Computed values

Within DFT-PBEsol, rhombohedral Mg7S5SeTe [R3m] (remark: doubtful: the gap is so narrow that the bands may be crossed or inverted) is found to have a calculated band gap of 0.1 eV.
Within rVV10, C6N6O3 [P21] (at 6 GPa) is found to have a calculated band gap of 2.3 eV.
Within AM05, stannite-type Cu2ZnSiTe4 is found to have a calculated band gap of 0.2 eV. In the lab, it shows a band gap of 1.47 eV (stannite, 300 K, direct).
Within DFT-HSE06, monoclinic LaTlInAsSe4 [P2/m] is found to have a calculated band gap of 0.0 eV.
Within DFT-HSE06, tetragonal W2N [P42/mnm] (on the lattice of Ti2N) is found to have a calculated band gap of 0.0 eV.
rhombohedral Hg5Se4Te [R3m] (-3% biaxial strain in the (0001) plane) was studied in DFT-HSE06, where its calculated band gap equals 0.0 eV.
monoclinic YAlN2 [C2/m] (on the lattice of YScN2) was studied in WC, where its calculated band gap equals 1.1 eV.
tetragonal LuCoGa5 [P4/mmm] was studied in DFT-HSE06, where its calculated band gap equals 0.0 eV. In experiments on it, the band gap is 0 eV (a metal, no gap).
P [Pa-3] (at 4.5 GPa) was studied in r2SCAN+D3(BJ), where its calculated band gap equals 0.0 eV. In the lab, P (black phosphorus (orthorhombic), Cmce) at ambient pressure shows a band gap of 0.33 eV (4.4 K, scanning tunneling spectroscopy).
Ga5P3As2 [C2] (+2.25% shear strain between [010] and [001]) was studied in DFT-HSE06, where its calculated band gap equals 1.9 eV. As measured, unstrained GaAs0.4P0.6 (alloy, F-43m) has a band gap of 2.1 eV (300 K).
monoclinic Ba2La2O5 [P21/c] was studied in optB88-vdW, where its calculated band gap equals 3.9 eV.
Within PBEsol+DMFT, Ni4PtAl3 [P4/mmm] is found to have a calculated band gap of 0.0 eV.
cinnabar-type HgO (+0.75% biaxial strain in the (10-10) plane) was studied in r2SCAN+D4, where its calculated band gap equals 1.8 eV. Measurements on unstrained HgO (montroydite, Pnma) find a band gap of 1.9 eV.
monoclinic Al2Hf2O7 [C2/m] was studied in r2SCAN50, where its calculated band gap equals 8.6 eV.
W4Mn3 [R-3m] (on the lattice of W4Mo3) was studied in DFT-HSE06, where its calculated band gap equals 0.0 eV.
Within GLLB-SC, SiP2O6F2 [P-3] (+1.5% biaxial strain in the (0001) plane) is found to have a calculated band gap of 10.5 eV.